DFT results

## c-boron monoarsenide
HSE06 results
calculated energy band gap: 1.9 eV
experimental value: band gap = 1.82 eV (zincblende)

## w-BN [P63mc], (11-20) surface, 12.8 Å film
PBE0@PBE results
calculated energy band gap: 6.2 eV
experimental value: bulk BN (hexagonal layered, P63/mmc): band gap = 6.08 eV (two-photon excitation spectroscopy)

## Hf4Co7Ge6 [Im-3m], neutral Co vacancy (4-fold site), 34-atom cell, from the pure elements
PET-OMat-S (machine-learned potential) results
energy of formation: 1.4 eV

## hexagonal CoFe [P-6m2]
PBE results
remark: doubtful
total magnetic moment per atom: 0.1 μB/atom
experimental value: CoFe (ordered CsCl type, Pm-3m): saturation moment per atom = 2.5 μB (298 K, atomically ordered, approximate value)

## Cd2SSe [P3m1], (11-20) surface, 4.3 Å film
PBE+D3(BJ) results
valence band maximum below the vacuum level: 6.0 eV

## Ti4FeCo5Ga2 [Amm2]
PBEsol results
total magnetic moment per atom: 0.2 μB/atom

## Hf4TiSe10 [C2/m], sheet, 1 layer
r2SCAN+D3(BJ) results
EA: 5.3 eV

## rock-salt barium monotelluride [Fm-3m]
HSEsol results
calculated smallest direct gap: 2.552 eV

## alpha-GeTe [R3m], (11-20) surface, 10.4 Å film
HSE06@PBE results
valence band maximum below the vacuum level: 4.9 eV

## orthorhombic ordered CrAs0.5Sb0.5 [Pmn21], (100) face, 7.3 Å film
LDA results
electron work function: 4.7 eV

## rhombohedral MgCdZn3S5 [R3m], (11-20) face, 7.8 Å film
PET-OMat-S (machine-learned potential) results
γ_surf: 0.4 J m-2

## rhombohedral ScSbSe2Te [R3m]
PBE+D3(BJ) results
K_0: 40 GPa

## wurtzite ZnO [P63mc], N substituting for O, 5.56% N
PBEsol results
cell parameter a: 3.224 Å
c lattice constant: 5.235 Å
⟨d_NN⟩ (dopant site, 4-fold coordination): 1.926 Å
per-atom volume change ΔV/V_0: -0.091 %

## tetragonal Cu2InGaSe4 [I-42m]
r2SCAN+rVV10 results
Debye temperature (elastic): 255.2 K

## B11 ZrAg, (110) face, 9.7 Å film
LDA results
mean density of states in a window of roughly ±0.2 eV centred on E_F: 0.814 states/eV per atom

## trigonal CsRbZrF6 [P-3m1]
PBEsol results
average volume per atom: 18 Å³ per atom